Simulation summary

- YMn2GeSi (I4mm, no. 107): PET-OMat-S (machine-learned potential) cell volume per atom 16.2 Å3/atom
- Ga7PSb6 (I-4m2, no. 119): MACE-MPA-0 (machine-learned potential) cell volume per atom 28.4 Å3/atom
- SrPtO3 (Imma, no. 74), (100) biaxial strain, ε = +2%: PBEsol cell volume per atom 12.6 Å3/atom
- Ga2At3 (I41/amd, no. 141), (110) biaxial strain, ε = +0.75%: PET-MAD-S 1.6 (machine-learned potential) cell volume per atom 37.9 Å3/atom
- chalcopyrite ZnGeP2 (I-42d): PBE0 cell volume per atom 20.1 Å3/atom; vs experiment: volume = 20.05 Å³/atom (diffraction)
- Ca4YScSe6 (C2/m, no. 12): LDA cell volume per atom 22.9 Å3/atom
- SrZrO3 (strontium zirconate) (Pnma, no. 62): PET-OMat-S (machine-learned potential) cell volume per atom 14.2 Å3/atom; vs experiment: volume = 13.79 Å³/atom (diffraction)
- In3Ga2PAs4 (Imm2, no. 44): HSE06 cell volume per atom 25.6 Å3/atom
- TaTi2N3 (R32, no. 155): optB88-vdW cell volume per atom 10.2 Å3/atom
- tetragonal BaPbO3 (I4/mcm), -1% biaxial strain in the (100) plane: optPBE-vdW cell volume per atom 16.3 Å3/atom; vs experiment: unstrained BaPbO3 (C2/m): volume = 15.47 Å³/atom (diffraction)
- Sc3MgGa2 (P4/mmm, no. 123): r2SCAN+D3(BJ) cell volume per atom 19.5 Å3/atom
- CaZn3Se4 (Pm, no. 6): PBEsol cell volume per atom 25.0 Å3/atom
- ScGe2 (scandium digermanide) (Cmcm, no. 63): LDA cell volume per atom 17.2 Å3/atom
- BeHgMnTe3 (Imm2, no. 44): PBEsol (remark: not the ground state) cell volume per atom 28.6 Å3/atom
- LaVO4 (I41/a), at 1.5 GPa: r2SCAN+D3(BJ)-ATM cell volume per atom 13.2 Å3/atom; vs experiment: LaVO4 (P21/c) at ambient pressure: volume = 13.91 Å³/atom (diffraction)
- SnSiO4 (I-4), +4.5% biaxial strain in the (001) plane: PBEsol cell volume per atom 18.7 Å3/atom